compound	symmetry	theory	atomic volume [A^3/atom]	expt.
CaLaH5	P4/mmm, tetragonal	r2SCANh	11.7	-
Cs2NiO3	Cmcm	r²SCAN	22.1	-
InAlF6	R-3	GGA-PBE	13.7	-
CaCoPH	P4/nmm, tetragonal	r²SCAN	13.9	-
A-type samarium(III) oxide	-	r²SCAN	14.7	Sm2O3 (C2/m): volume 14.97 Å³/atom (diffraction)
RbSmCdTe3	Cmcm	GGA-PBE	38.2	-
CuCdV2O6	Immm	r²SCAN	9.9	-
Ni3In	Pm-3m, cubic	GGA-PBEsol	12.5	-
TlAg3S2	P-3m1	GGA-PBE	28.3	TlAg3S2 (Pbcn): volume 21.01 Å³/atom (diffraction)
LiMn5Ge2	I-42d	r²SCAN	13.9	-
Li2AlRhS4	P-3m1, trigonal	r²SCAN	15.9	-
CrVO4-type aluminum orthophosphate	-	r2SCAN+rVV10	9.6	AlPO4 (P3221): volume 12.88 Å³/atom (298 K, diffraction)
Li4PdN2	Immm, orthorhombic	r²SCAN	12.9	-
Na3Pd4Tl2	Immm, orthorhombic	r²SCAN	23.0	-
Rb2Pd7As4	R-3m, rhombohedral	r²SCAN	21.3	-
La2InGe2	P4/mbm, tetragonal	r²SCAN	26.4	-